Simulation summary

1. TcTi$_{2}$ (I4/mmm, no. 139): r²SCAN largest local moment 0.48 μB, spontaneous magnetization 0.30 T, absolute DOS spin polarization at E$_{F}$ 11 %, energy change from FM to the most stable non-FM ordering 19 meV per magnetic atom
2. B$_{8}$CoV (P2$_{1}$/c, no. 14): PBE volume 7.5 A^3/atom
3. Ba$_{2}$O$_{6}$SrW (P2$_{1}$/c, no. 14): r²SCAN volume 15.8 A^3/atom
4. O$_{4}$VY (I4$_{1}$/amd, no. 141): HSE06 calculated minimum direct band gap 4.50 eV [experimental value: band gap = 3.8 eV (zircon, single crystal, optical absorption and reflectance)]
5. AlF$_{4}$H (R3, no. 146): r²SCAN B$_{0}$ 30 GPa
6. BrLaMoO$_{4}$ (Pc, no. 7): HSE06 calculated electronic band gap 3.11 eV
7. FeGaIr$_{2}$ (P4/mmm, no. 123): r²SCAN magnetic moment 1.10 μB per atom
8. CuNiS6 (P2/m): r2SCAN+rVV10 E$_{f}$ -0.18 eV per atom
9. Ge$_{8}$La$_{3}$U (P$\bar{4}$m2, no. 115): PBE magnetic moment 0.24 μB per atom
10. Cl$_{2}$Cs$_{2}$I$_{2}$Pb (I4/mmm, no. 139): PBE volume 46.2 A^3/atom
11. Ba$_{2}$EuO$_{3}$ (Cmcm, no. 63): r2SCAN+rVV10 volume 18.7 A^3/atom
12. Cl$_{3}$CsSr (Cmcm, no. 63), start: r²SCAN: G₀W₀@r2SCAN lowest direct E$_{g}$^QP (G0W0 from r2SCAN) 8.54 eV, energy difference between the lowest direct and fundamental quasiparticle gaps (G₀W₀, r²SCAN starting point) 0.00 eV
13. 3R-In$_{2}$S$_{4}$Zn: r2SCAN+rVV10 B$_{0}$ 52 GPa
14. F$_{5}$NaPd (C2/c, no. 15): r²SCAN magnetic moment 0.00 μB per atom
15. BaMnO$_{4}$ (P2$_{1}$2$_{1}$2$_{1}$, no. 19), double counting: following, kelvin: 600: PBEsol+DMFT at 600 K proportion of states on the magnetic ions at that gap's poorer edge 0.0 %
16. FeLaO$_{6}$SrTi (F$\bar{4}$3m, no. 216): r2SCAN+U calculated electronic band gap 2.49 eV
17. Na$_{2}$Te$_{2}$ (P6$_{3}$/mmc, no. 194): r2SCAN+rVV10 magnetic moment 0.00 μB per atom
18. Ti4FeCd (P4/mmm): r²SCAN volume 16.1 A^3/atom
19. I$_{2}$Pt$_{2}$Se (I$\bar{4}$m2, no. 119): optB86b-vdW volume 28.1 A^3/atom
20. PbBi2S4 (R-3m): r2SCAN+rVV10 volume 26.1 A^3/atom [experimental value: PbBi2S4 (Pnma): volume = 25.19 Å³/atom (diffraction)]
21. NbW (Pm$\bar{3}$m, no. 221): r²SCAN volume 16.8 A^3/atom
22. half-Heusler NiSbTb: HSE06 (remark: 4f levels left out) calculated electronic band gap 0.47 eV
23. ClO$_{3}$Sr$_{2}$V (P4/nmm, no. 129): r2SCAN+U+rVV10 ρ$_{calc}$ 4.72 g/cm³, energy above the lowest-energy combination of other phases -8 meV/atom
24. LiO$_{4}$ScSi (Cmcm, no. 63): r²SCAN clamped-ion permittivity ε$_{∞}$ computed with the r2SCAN functional 3.31
25. Co$_{5}$Nb$_{4}$Sb$_{5}$ (I$\bar{4}$, no. 82): PBE ρ$_{calc}$ 8.16 g/cm³, energy above the lowest-energy combination of other phases -150 meV/atom, cohesive energy of the solid 5.13 eV per atom
26. Ga$_{6}$Pt$_{7}$Sc$_{4}$ (Im$\bar{3}$m, no. 229): PBEsol magnetic moment 0.00 μB per atom
27. Co$_{7}$Nb$_{2}$Pt$_{11}$ (P4/mmm, no. 123): r²SCAN E$_{f}$ -0.33 eV per atom
28. Al$_{3}$CoNi$_{4}$Zn$_{2}$ (P4/mmm, no. 123): r²SCAN shear modulus 67 GPa, Young's modulus (Y) 178 GPa
29. FeO$_{3}$Ti (C2/c, no. 15): r2SCAN+U volume 10.8 A^3/atom [experimental value: FeO3Ti (R-3): volume = 10.53 Å³/atom (diffraction)]
30. tetragonal EuO$_{3}$Ti: HSE06 calculated minimum direct band gap 0.58 eV, ρ$_{calc}$ 6.99 g/cm³ [experimental value: EuO3Ti (perovskite type, Pm-3m): density = 6.952 g/cm³ (X-ray cell volume)]
31. BO$_{4}$V (I4$_{1}$/amd, no. 141): HSE06 calculated electronic band gap 2.39 eV
32. IMnO$_{6}$Rb (P312, no. 149): HSE06 calculated minimum direct band gap 4.15 eV